CaMgF4 [Cmmm], uniaxial strain ∥ [100]: +2.4%; DFT-PBE; volume: 14.0 Å3/atom
TiMoN2 [P4/mmm]; DFT (LDA); volume: 9.4 Å3/atom
TiZrGe [Cmcm]; DFT-PBEsol; volume: 17.9 Å3/atom
InGaAlP3 [Cm]; DFT (LDA); volume: 21.4 Å3/atom
HfZr6TiN8 [P2/m], -1.5% uniaxial strain along [010]; DFT-r2SCAN; volume: 11.6 Å3/atom
TiTaVSi6 [P2], -2% biaxial strain in the (001) plane; DFT-r2SCAN; volume: 13.2 Å3/atom
GaB3N2As2 [Pmm2]; rVV10; volume: 14.7 Å3/atom
BaCaZr2O6 [Pmm2]; DFT-PBEsol; volume: 14.4 Å3/atom
SnB2CrO6 [P-1]; PBE+U; volume: 10.5 Å3/atom
ZnGeN2 [P3m1], +1.6% isotropic strain within the (10-10) plane; revPBE+D3(BJ); volume: 11.9 Å3/atom; vs experiment: unstrained ZnGeN2 (Pna21): volume = 11.40 Å³/atom (diffraction)
B5P3N2 [R3m]; PET-OMAD-S (machine-learned potential); volume: 9.3 Å3/atom
TiSi [Cmmm]; DFT-PBEsol; volume: 14.1 Å3/atom
BiO2 [P42/mnm]; DFT-PBEsol; volume: 15.3 Å3/atom; vs experiment: BiO2 (P21/m): volume = 23.80 Å³/atom (298 K, diffraction)
PbHgSe2 [R-3m]; PET-MAD-S 1.6 (machine-learned potential); volume: 26.5 Å3/atom
Ge2Si3C3Sn2 [P3m1]; DFT-PBE; volume: 17.2 Å3/atom
CuAu-ordered Ga0.5Al0.5N [P-4m2]; SevenNet-0 (machine-learned potential); volume: 11.2 Å3/atom
LiVO2 [R-3m]; PET-OMAD-S (machine-learned potential); volume: 8.2 Å3/atom
Sn3S4Se2 [Cm], -2.25% isotropic strain within the (001) plane; PBE+D3(BJ); volume: 23.0 Å3/atom
Lu2O3 [P6/mmm]; revPBE; volume: 18.5 Å3/atom; vs experiment: Lu2O3 (I213): volume = 13.94 Å³/atom (diffraction)
β-Ga2O3; DFT-PBE; volume: 11.1 Å3/atom; vs experiment: volume = 10.44 Å³/atom (273 K, diffraction)
TaMoSe4 [P-6m2]; PBE+D3(BJ); volume: 20.5 Å3/atom
Ba2SrZr3O9 [Pmm2]; DFT-PBE; volume: 15.0 Å3/atom
MnP-type PdSi; SevenNet-l3i5 (machine-learned potential); volume: 15.1 Å3/atom; vs experiment: volume = 14.51 Å³/atom (diffraction)
LiAlF4 [P-43m]; PET-MAD-S 1.6 (machine-learned potential); volume: 11.6 Å3/atom
Cs3CeF6 [Fm-3m]; SevenNet-l3i5+D3(BJ) (machine-learned potential); volume: 26.4 Å3/atom; vs experiment: volume = 24.48 Å³/atom (diffraction)
ordered In0.5Ga0.5S [I222]; SevenNet-l3i5 (machine-learned potential); volume: 23.9 Å3/atom
NiFe [I41/amd]; DFT-PBE; volume: 11.4 Å3/atom; vs experiment: NiFe (P4/mmm): volume = 11.49 Å³/atom (diffraction)
o-HfO2 [Pca21], -2% isotropic strain within the (001) plane; SevenNet-0 (machine-learned potential); volume: 10.9 Å3/atom; vs experiment: unstrained HfO2 (P21/c): volume = 11.53 Å³/atom (diffraction)
As2I2F11 [C2]; vdW-DF2; volume: 17.8 Å3/atom
Cu [Fm-3m], +3% biaxial strain in the (110) plane; DFT-r2SCAN; volume: 12.0 Å3/atom; vs experiment: unstrained Cu (Fm-3m): volume = 11.79 Å³/atom (293 K, diffraction)
NiCoB2 [P21/m]; SevenNet-l3i5 (machine-learned potential); volume: 7.9 Å3/atom
Y2O3 [P6/mmm], P321 starting geometry; SevenNet-0 (machine-learned potential); volume: 18.9 Å3/atom; vs experiment: Y2O3 (Ia-3): volume = 14.87 Å³/atom (diffraction)